Task: estimate the DFT (r2SCAN) result for Ta2W2Re3Ni2 (space group #139).
Answer: theoretical bandgap energy 0.00 eV

Q: What does DFT (r2SCAN) give for ZnCo2S4 (space group #62) (remark: the crystal is unstable)?
A: The energy release (−ΔE) on reactive uptake of O2 is 4.32 eV per molecule.

Q: What does hybrid DFT (HSE06) give for Li2Be(CO3)2 (space group #1)?
A: The theoretical min. direct gap is 7.28 eV and the crystallographic density D_x is 2.20 g/cm3.

Q: What does DFT (PBE) give for B2 RhBe?
A: The volume per atom is 10.7 Å^3/atom.

Task: estimate the DFT (r2SCAN) result for Hf3Ta2O11 (space group #2).
Answer: formation energy per atom -3.31 eV atom⁻¹

Task: estimate the DFT (r2SCAN) result for AuGa (space group #194).
Answer: volume per atom 18.7 Å^3/atom
In experiments on AuGa (Pnma), the volume is 17.14 Å³/atom (diffraction).

Task: estimate the r2SCAN+D4 result for GeNCl (space group #29).
Answer: crystallographic density D_x 3.43 g/cm3 and energy relative to competing phases -6 meV per atom

Q: What does r2SCAN+rVV10 give for K6Po2Te (space group #189)?
A: The formation energy per atom is -1.12 eV atom⁻¹.

Task: estimate the DFT (LDA) result for In2HfI6 (space group #162).
Answer: volume per atom 38.3 Å^3/atom

Task: estimate the r2SCAN+rVV10 result for NaFePdF6 (space group #149).
Answer: maximum local magnetic moment 3.97 Bohr magnetons, saturation magnetic polarisation J_s 0.32 T and energy of the lowest non-ferromagnetic order relative to the ferromagnetic state 45.7 meV per magnetic atom

Q: What does DFT (r2SCAN) give for LaNiIn4 (space group #63)?
A: The shear elastic modulus is 36.2 GPa and the E is 93 GPa.

Q: What does DFT (PBE) give for YBO3 (space group #167)?
A: The formation energy per atom is -3.10 eV atom⁻¹.

Task: estimate the DFT (r2SCAN) result for UCu2P2 (space group P-3m1).
Answer: total magnetic moment per atom 0.00 μ_B/atom

Task: estimate the r2SCAN+rVV10 result for OsOF5 (space group #62).
Answer: crystallographic density D_x 5.47 g/cm3, energy relative to competing phases -44 meV per atom and atomization energy per atom 4.05 eV atom⁻¹

Q: What does HSE06+D3 give for NaSbTeSe (space group #6)?
A: The theoretical min. direct gap is 0.33 eV, the crystallographic density D_x is 5.24 g/cm3 and the energy relative to competing phases is 11 meV per atom.

Q: What does r2SCAN+rVV10 give for CuSiO2F2 (space group #63)?
A: The shear elastic modulus is 30 GPa and the E is 78 GPa.